r²SCANh run on GeSiN2O (space group Pmm2), S substituting for N (next to 1 Ge and 2 Si), 1 in 16 finished: calculated largest gap near EF = 2.089 eV, calculated highest occupied to lowest unoccupied eigenvalue gap = 2.089 eV, net spin magnetic moment per cell = 1 μ_B, highest spin magnetic moment among all atomic sites = 0.151 μ_B
r²SCAN0 run on Be1 Br3 Cs1 (space group R3m, rhombohedral) finished: calculated largest gap near EF = 6.683 eV, calculated highest occupied to lowest unoccupied eigenvalue gap = 6.683 eV
DFT (PBEsol) run on Cd1 Mg3 O4 (space group Pmn2₁, orthorhombic), Cu dopant on a Cd site, 1 of 4 replaced finished: calculated largest gap near EF = 1.048 eV, calculated highest occupied to lowest unoccupied eigenvalue gap = 0.053 eV
HSEsol run on Ag2 Bi1 O3 (space group Pnn2, orthorhombic) (remark: doubtful) finished: calculated largest gap near EF = 1.833 eV [measured: optical gap = 1.25 eV (roughly, at an unstated temperature, by spectroscopic ellipsometry, on a polycrystal)]
hybrid DFT (HSE06) run on Al1 As6 In5 (space group P31m, trigonal) finished: calculated largest gap near EF = 0.767 eV, calculated highest occupied to lowest unoccupied eigenvalue gap = 0.767 eV
hybrid DFT (HSE06) run on C3 Ge1 Si3 Sn1 (space group C2, monoclinic), B dopant on a C site (site 4 of 4), 1 of 12 replaced finished: calculated largest gap near EF = 0.673 eV, calculated highest occupied to lowest unoccupied eigenvalue gap = 0.000 eV
DFT (r2SCAN) run on cubic indium(III) nitride, Er dopant on an In site, 1 of 16 replaced finished: calculated largest gap near EF = 0.206 eV, calculated highest occupied to lowest unoccupied eigenvalue gap = 0.000 eV [measured: undoped InN (zincblende, F-43m): band gap = 0.61 eV (direct)]
HSEsol run on Cu1 Ga1 Hg2 Se4 (space group I4̄, tetragonal), Ni dopant on a Ga site, 1 of 5 replaced finished: calculated largest gap near EF = 0.378 eV, calculated highest occupied to lowest unoccupied eigenvalue gap = 0.378 eV, net spin magnetic moment per cell = 3 μ_B, highest spin magnetic moment among all atomic sites = 1.459 μ_B
GFN1-xTB (tight binding) run on silver tetrabromomercurate(II) (Ag₂HgBr₄) (space group I4̄2m, tetragonal), neutral Ag monovacancy, supercell size: 35 atoms finished: calculated largest gap near EF = 3.223 eV, calculated highest occupied to lowest unoccupied eigenvalue gap = 0.000 eV
r²SCAN+rVV10 run on F6 In2 Mn1 Zn1 (space group Fm3̄m, cubic), Cd dopant on a Zn site, 1 of 4 replaced (remark: doubtful: the cells may differ in a second way, such as a distortion that only some of them made, so their differences needn't come from the stated change) finished: calculated largest gap near EF = 2.195 eV, calculated highest occupied to lowest unoccupied eigenvalue gap = 2.195 eV
hybrid DFT (HSE06) run on Mg3 O4 Zn1 (space group C2/m, monoclinic), neutral Zn monovacancy, supercell size: 32 atoms finished: calculated largest gap near EF = 3.587 eV, calculated highest occupied to lowest unoccupied eigenvalue gap = 0.404 eV, net spin magnetic moment per cell = 2 μ_B, highest spin magnetic moment among all atomic sites = 0.411 μ_B
hybrid DFT (HSE06) run on carborundum (SiC) (space group P3m1, trigonal), Ir dopant on a Si site (site 5 of 5), 1 of 20 replaced (remark: doubtful) finished: calculated largest gap near EF = 0.911 eV, net spin magnetic moment per cell = 1 μ_B, highest spin magnetic moment among all atomic sites = 0.504 μ_B [measured: undoped SiC (2H, P63mc): band gap = 3.2 eV]
hybrid DFT (HSE06) run on Al3 In3 N1 P5 (space group P3m1, trigonal) finished: calculated largest gap near EF = 0.362 eV, calculated highest occupied to lowest unoccupied eigenvalue gap = 0.362 eV
DFT (LDA) run on Ba4 Hf3 S10 (space group I4/mmm, tetragonal) finished: calculated largest gap near EF = 0.505 eV, calculated highest occupied to lowest unoccupied eigenvalue gap = 0.505 eV
HSE06+D3(BJ) run on Hf4 S2 Se8 Zr1 (space group P3m1, trigonal) finished: calculated largest gap near EF = 0.952 eV, calculated highest occupied to lowest unoccupied eigenvalue gap = 0.952 eV
r²SCAN+D3(BJ)-ATM run on Rb2Zn3S4 (space group Ibam) finished: calculated largest gap near EF = 3.356 eV, calculated highest occupied to lowest unoccupied eigenvalue gap = 3.356 eV